First-principles data

r²SCAN gives Zr2SiAsSe2 (P-4m2) a volume of 19.2 Å³ per atom.

r²SCAN predicts that the barium ruthenium oxide BaRuO$_{4}$ (P2$_{1}$/c, no. 14) has a calculated least direct gap of 1.19 eV.

GGA-PBEsol gives YAu$_{3}$Zn$_{2}$ intermetallic (P-3m1, no. 164) a bulk modulus of 113 GPa.

r2SCAN+rVV10 gives the (120) surface of thallium titanium oxide Tl$_{4}$TiO$_{4}$ (I-4, no. 82) a surface energy of 0.28 J/m².

r2SCAN+rVV10 gives Bi$_{2}$Mn(TeO$_{6}$)(SeO$_{4}$)$_{2}$ (P-31c, no. 163) a shear modulus of 19 GPa and a Young's modulus of 51 GPa.

HSE predicts that the rubidium gadolinium lutetium oxide Rb$_{2}$GdLuO$_{4}$ (P2/m, no. 10) has a formation energy of -2.70 eV per atom.

r2SCAN+D4 gives K2BaO2 (R-3m) a density of 3.54 g/cm³ and an energy above competing phases of 69 meV/atom.

RPBE predicts that the (111) surface of LiIrAl2 (Fm-3m) has an adsorption energy of H by RPBE of -0.23 eV.

r²SCAN gives NbAs (Pmmn) a formation energy of -0.75 eV per atom.

r2SCAN+rVV10 gives the (111) surface of Cs2NiTe2 (Cmmm) (no spin) a surface energy of 0.41 J/m².

RPBE predicts that the (101) surface of rhodium tin telluride Rh$_{2}$SnTe (Pmn2$_{1}$, no. 31) (remark: on the Te side of (101), next to Rh) has an energy of H2's fragments side by side in RPBE of -0.06 eV.

the study of adsorption in BEEF-vdW (on RPBE's structures) predicts that the (0001) surface of platinum telluride Pt$_{9}$Te$_{7}$ (R3m, no. 160) (slab: large) has a spread of the adsorption energy of OH over BEEF-vdW's ensemble of 0.18 eV, a spread of the adsorption energy of OOH over BEEF-vdW's ensemble of 0.35 eV and a spread of the adsorption energy of OH less that of OOH over BEEF-vdW's ensemble of 0.18 eV.

r²SCAN gives Zr3In (I4/mmm) a volume of 22.5 Å³ per atom. Experiment gives Zr3In (Pm-3m) a volume of 22.18 Å³/atom (diffraction).

r²SCAN gives the (0001) surface of B13C3N12 (P-3m1) a surface energy of 0.06 J/m².

r²SCAN predicts that Li$_{2}$As$_{7}$Te$_{12}$ (C2/m, no. 12) has a magnetic moment of 0.00 μB per atom.

r²SCAN gives lutetium orthovanadate (LuVO$_{4}$) (Cmcm, no. 63) a volume of 14.3 Å³ per atom. As measured, LuVO4 (I41/amd) has a volume of 12.80 Å³/atom (298 K, diffraction).

r²SCAN gives Zr$_{3}$Ni intermetallic (Cmcm, no. 63) a formation energy of -0.22 eV per atom.

r2SCAN+rVV10 gives LiAg$_{2}$SbS$_{4}$ (I-4, no. 82) a magnetic moment of 0.00 μB per atom.

HSE gives WTeS (Cmc21) a calculated least direct gap of 1.67 eV.

GGA-PBEsol gives BaThW$_{4}$Si$_{4}$C$_{2}$ (P4/mmm, no. 123) a bulk modulus of 171 GPa.

r2SCAN+D4 predicts that tantalum diselenide (TaSe$_{2}$) (P-62c, no. 190) has a formation energy of -0.93 eV per atom.

r²SCAN gives the cesium rhodium copper arsenide CsRhCuAs$_{2}$ (I-4m2, no. 119) a surface energy of the lowest termination of the easiest face of 0.32 J/m² and a work function of the lowest termination of the easiest face of 0.71 eV.

r²SCAN predicts that the hafnium lead boride Hf$_{5}$Pb$_{2}$B$_{8}$ (P-6m2, no. 187) has a density of 11.72 g/cm³, an energy above competing phases of 50 meV/atom, a cohesive energy of 6.63 eV/atom and a states at Fermi level of 0.26 per eV per atom.

r²SCAN predicts that Fe10Pt17Al3 (P-1) has a density of 15.35 g/cm³, an energy above competing phases of 58 meV/atom, a cohesive energy of 5.58 eV/atom and a states at Fermi level of 0.50 per eV per atom.